MACE-MPA-0 (machine-learned potential) run on rosiaite (PbSb2O6), -4.5% biaxial strain in the (0001) plane finished: strain energy Es = 50.68 meV per atom, mean in-plane normal stress in the tension-positive convention = -12.28 GPa
MVS run on Rh2RuAl4 (R3m), -1% biaxial strain in the (0001) plane (remark: doubtful: the average over energy may be far from the value at the Fermi level itself, and can even change the other way) finished: D(E) averaged from about 0.2 eV below to about 0.2 eV above EF = 0.542 states/eV per atom
r2SCAN+SOC run on VTaS4 (#2) (remark: doubtful: it includes the strain energy of another functional's geometry) finished: formation enthalpy = -1.0 eV/atom
MS-PBEl run on WSe2 (#187), at 1 GPa finished: calculated Eg^dir = 1.545 eV [measured: WSe2 (P63/mmc) at ambient pressure: smallest direct gap = 1.69 eV (0 K, reflectance of the A exciton)]